DFT results

Calculations on B1 Co2 Si1 Zr1 in I4mm, no. 107 with r2SCAN yield a cell parameter a of 3.604 angstrom and a lattice constant c of 9.007 angstrom.
With r2SCAN+D3(BJ), we obtain for S7 Se3 Sn4 Ti1 in P3m1, no. 156 a cell parameter a of 3.662 angstrom and a lattice constant c of 29.93 angstrom.
With r2SCAN, we obtain for a Hf-for-Sc substitution (Hf_Sc) (6-fold site) in Co1 Ge1 Sc2 Si1 in C2/m, no. 12 (1/12 substitution) a cell parameter a of 9.895 angstrom, a length of lattice vector b of 3.940 angstrom, a lattice constant c of 9.526 angstrom, an average distance from the dopant site to its 6 nearest neighbors of 2.817 angstrom and a lattice volume change on a per-atom basis of -0.455 %.
Calculations on Sb substituting for Te (site 3 of 3) in Cu2SiTe3 in Cc (1 in 18) with r2SCAN yield a cell parameter a of 7.244 angstrom, a length of lattice vector b of 12.56 angstrom, a lattice constant c of 7.249 angstrom, an average distance from the dopant site to its 4 nearest neighbors of 2.518 angstrom and a lattice volume change on a per-atom basis of -0.192 %.
Calculations on C substituting for Si in high-pressure clinoenstatite (MgSiO3) in C2/c (8.33% C) with HSE06 yield a cell parameter a of 9.393 angstrom, a length of lattice vector b of 8.826 angstrom, a lattice constant c of 4.981 angstrom, an average distance from the dopant site to its 4 nearest neighbors of 1.417 angstrom and a lattice volume change on a per-atom basis of -1.395 %.
With r2SCAN, we obtain for Mn3Al9Ga in Cm (close pair) a cell parameter a of 12.99 angstrom, a length of lattice vector b of 7.510 angstrom, a lattice constant c of 7.826 angstrom and a shortest Ga–Ga distance of 2.736 angstrom.
Calculations on RhTeS2 in R-3m with r2SCAN yield a cell parameter a of 3.571 angstrom, a lattice constant c of 23.01 angstrom, a ρ of 5.774 g/cc, an average nearest-neighbor distance of 2.446 angstrom and a shortest interatomic distance of 2.376 angstrom.
Calculations on PtPd3Sb in C2/m with PBEsol yield a cell parameter a of 8.971 angstrom, a length of lattice vector b of 4.034 angstrom and a lattice constant c of 8.812 angstrom.
With r2SCAN, we obtain for Rb3NaW2O8 in P-3m1 a cell parameter a of 6.148 angstrom and a lattice constant c of 7.903 angstrom.
Calculations on WNbCr2C3 in Cm with r2SCAN (remark: doubtful) yield a cell parameter a of 5.218 angstrom, a length of lattice vector b of 3.012 angstrom, a lattice constant c of 9.645 angstrom, a ρ of 9.284 g/cc, an average nearest-neighbor distance of 2.061 angstrom and an avg. distance from Cr to its 3 NNs of 2.001 angstrom.
With r2SCAN, we obtain for a Sn-for-In substitution (Sn_In) in In1 Nb1 Ta1 in I4mm, no. 107 (1/9 substitution) a cell parameter a of 3.501 angstrom, a lattice constant c of 9.403 angstrom, an average distance from the dopant site to its 10 nearest neighbors of 2.986 angstrom and a lattice volume change on a per-atom basis of -0.135 %.
Calculations on hexagonal yttrium disilicide with r2SCAN yield a cell parameter a of 4.080 angstrom and a lattice constant c of 3.980 angstrom. Experimentally, it has a = 3.83, c = 4.14 Å (diffraction).
With HSE06, we obtain for γ-yttrium pyrosilicate in P2_1/c, no. 14 a cell parameter a of 4.709 angstrom, a length of lattice vector b of 10.83 angstrom, a lattice constant c of 5.592 angstrom and a conventional-cell β of 96.12 °.
Calculations on a N-for-C substitution (N_C) (next to 6 Ti) in C2 Ga2 Ta1 Ti3 in P3m1, no. 156 (1/8 substitution) with r2SCAN yield a cell parameter a of 3.062 angstrom, a lattice constant c of 13.41 angstrom, an average distance from the dopant site to its 6 nearest neighbors of 2.096 angstrom and a lattice volume change on a per-atom basis of -0.702 %.
Calculations on Rh substituting for Sn in ilmenite CdSnO3 in R-3 (1 in 8) with r2SCAN yield a cell parameter a of 5.456 angstrom, a lattice constant c of 15.00 angstrom, an average distance from the dopant site to its 6 nearest neighbors of 2.015 angstrom and a lattice volume change on a per-atom basis of -0.841 %.
With r2SCAN, we obtain for a Pd-for-Ca substitution (Pd_Ca) in davemaoite (calcium metasilicate) in Pm-3m, no. 221 (1/8 substitution) a cell parameter a of 3.575 angstrom and a lattice volume change on a per-atom basis of -0.002 %.
Calculations on Se1 Te1 Zr1 in P6_3mc, no. 186 with r2SCAN+D3(BJ) yield a cell parameter a of 3.892 angstrom, a lattice constant c of 13.20 angstrom, a ρ of 5.712 g/cc, an average nearest-neighbor distance of 2.760 angstrom and an average interlayer spacing of 6.600 angstrom.
Calculations on an As-for-Te substitution (As_Te) in cubic mercury telluride in F-43m, no. 216 (1/16 substitution) with r2SCAN yield a cell parameter a of 6.535 angstrom, an average distance from the dopant site to its 4 nearest neighbors of 2.576 angstrom and a lattice volume change on a per-atom basis of -1.715 %.
With r2SCAN, we obtain for a C-for-Ge substitution (C_Ge) in wurtzite-stannite copper zinc germanium sulfide (1/4 substitution) a cell parameter a of 7.311 angstrom, a length of lattice vector b of 6.398 angstrom, a lattice constant c of 6.094 angstrom, an average distance from the dopant site to its 4 nearest neighbors of 1.892 angstrom and a lattice volume change on a per-atom basis of -3.860 %.
Calculations on MgIn2SnO6 in R3 with r2SCAN yield a cell parameter a of 5.387 angstrom and a lattice constant c of 14.31 angstrom.
With r2SCAN, we obtain for a Zn-for-Al substitution (Zn_Al) (6-fold site) in Ag2 Al7 Ca1 Sr2 in C2/m, no. 12 (1/21 substitution) a cell parameter a of 9.877 angstrom, a length of lattice vector b of 5.703 angstrom, a lattice constant c of 9.662 angstrom, an average distance from the dopant site to its 6 nearest neighbors of 2.896 angstrom and a lattice volume change on a per-atom basis of -0.229 %.
With r2SCAN, we obtain for Mg8 Sr1 Zn4 in I4/mmm, no. 139 a cell parameter a of 9.803 angstrom and a lattice constant c of 5.620 angstrom.
With r2SCAN, we obtain for Cd substituting for In in BaAuIn2Ge in I4mm (1 in 10) a cell parameter a of 4.685 angstrom, a lattice constant c of 11.79 angstrom, an average distance from the dopant site to its 4 nearest neighbors of 2.890 angstrom and a lattice volume change on a per-atom basis of -0.398 %.
With PBEsol, we obtain for Co9 Se8 in I4/mmm, no. 139 a cell parameter a of 7.178 angstrom and a lattice constant c of 10.15 angstrom.